cubic MgIn3 (Pm-3m) by r2SCAN+rVV10 -> density 6.41 g/cm^3, atomization energy per atom 2.51 eV per atom, DOS(EF) 0.318 per eV per atom
rhombohedral Ba3TeO6 (barium orthotellurate) (R-3) by DFT (r2SCAN) -> density 6.18 g/cm^3, E_compound − E_competing phases 17 meV per atom, atomization energy per atom 5.02 eV per atom
tetragonal La2Sc2O(001) (P4/mmm) by r2SCAN+rVV10 -> E_surf 1.00 J m-2
tetragonal BaGe2P2 (P4_2mc) by r2SCAN+rVV10 -> magnetization M 0.00 μ_B/atom
triclinic CaLaFeWO6 (P1) by r2SCAN+U -> magnetization M 0.00 μ_B/atom
monoclinic Ca5ZnO6 (C2/m) by HSE06 with spin-orbit coupling where it matters, over all directions -> me* 0.42 m_0
tetragonal Li2GaBS4 (I-4) by DFT (r2SCAN) -> mean atomic volume 17.4 A^3/atom
tetragonal Ta4NbC4 (I4/m), dilute-limit Ge incorporation by DFT (r2SCAN) -> Ge solution enthalpy 3.79 eV, dissolution energy of germanium at saturation 4.31 eV, Ge impurity relaxation volume Ω_rel 13.2 Å^3
hexagonal GaTi3N2(10-10) (P6_3/mmc) by DFT (r2SCAN) -> work function Φ 3.56 eV
tetragonal NiOs (P4/mmm) by DFT (r2SCAN) -> mean atomic volume 12.3 A^3/atom
orthorhombic HfZrN(011) (Pmn2_1) by DFT (r2SCAN) (remark: on the Zr side of (011), with the saddle 1.12 eV below the gas) -> dissociative adsorption barrier of gas-phase H2O (r2SCAN) 0.00 eV
Eu2Br5 (P21/m) by r2SCAN+rVV10 -> equilibrium crystal shape (ECS) elongation 1.25, Wulff shape flatness 2.17, fraction of the Wulff shape covered by the predominant {hkl} family 48 %, average surface energy γ_avg of the Wulff particle 0.22 J m-2, E_form (5 nm NP) -2.063 eV per atom, Wulff crystal sphericity 0.79
Ruddlesden-Popper SrLa2Al2O7 by DFT (r2SCAN) -> G 97 GPa, modulus of elasticity 247 GPa; vs experiment: shear modulus = 100 GPa
cubic Ca4TeS3 (Pm-3m) by DFT (r2SCAN) -> magnetization M 0.00 μ_B/atom
FeSi-type RhSn(100) by DFT (r2SCAN) (remark: on (100), nearest to Rh and Sn) -> dissociation barrier of adsorbed H2O (r2SCAN) 0.92 eV, dissociative adsorption barrier of gas-phase H2O (r2SCAN) 0.58 eV, r2SCAN energy of H2O fragments coadsorbed on neighboring sites 0.09 eV, H2O dissociation TS energy (r2SCAN) 0.585 eV
β-lithium metastannate by DFT (r2SCAN) -> mean atomic volume 9.9 A^3/atom
Mn13Ge2 (P-1) by DFT (r2SCAN) -> max. atomic moment 3.78 μB, μ0M 0.00 T, absolute spin polarisation at the Fermi level 0.00 %, energy of the lowest non-ferromagnetic order relative to the ferromagnetic state -148 meV per magnetic atom
WCr11Si24 (F222) by DFT (r2SCAN) -> ΔEf -0.24 eV per atom
rhombohedral HgCd4S5 (R3m), start: r²SCAN by G₀W₀@r2SCAN -> G0W0-corrected r2SCAN minimum direct band gap 1.63 eV, G₀W₀/r²SCAN gap difference Eg(direct) − Eg(fundamental) 0.00 eV
trigonal MgSb4Te7 (P-3m1) by HSE06+D3 -> ΔEf -0.27 eV per atom
InAsTe (Pnma) by vdW-DF3-opt2 -> ΔEf -0.14 eV per atom
monoclinic K2FeF5 (C2/m) by r2SCAN+U -> ΔEf -2.92 eV per atom
hexagonal Pd2BiTe(10-11) (P-6m2) by r2SCAN+rVV10 -> E_surf 0.87 J m-2
triclinic Tm13In2 (P-1) by DFT (r2SCAN) -> G 25 GPa, modulus of elasticity 64 GPa
tetragonal Rb24Cd7SnI40 (I-4m2) by the Bethe-Salpeter equation (on r2SCAN's bands) -> Bethe-Salpeter binding energy Eb of the first singlet exciton 1.147 eV, singlet–triplet energy gap ΔEST 819.7 meV
MgO (Pm-3m) by r2SCAN+rVV10 -> mean atomic volume 8.9 A^3/atom; vs experiment: MgO (Fm-3m): volume = 9.33 Å³/atom (diffraction)
monoclinic AgCuCdSiS4(010) (Pc) by DFT (r2SCAN) -> E_surf 0.30 J m-2
monoclinic Fe3Ir2 (C2/m) by DFT (r2SCAN) -> density 14.09 g/cm^3, E_compound − E_competing phases 99 meV per atom, atomization energy per atom 5.74 eV per atom, DOS(EF) 0.61 per eV per atom
tetragonal Sc4TiN4(001) (I4/m) by DFT (r2SCAN) -> E_surf 1.37 J m-2
monoclinic Ga2S3 (Cc), interstitial Co by DFT (r2SCAN) (remark: may include the filling of a band) -> Co–host binding energy for a single guest atom -1.59 eV
BaSr3Zr4O12 (P4/mmm) by DFT (r2SCAN) -> O vacancy formation energy E_vac at the surface 6.09 eV
PrCr2Al20 (Fd-3m) by r2SCAN, from the Fermi surface -> average plasma frequency ωp 3.04 eV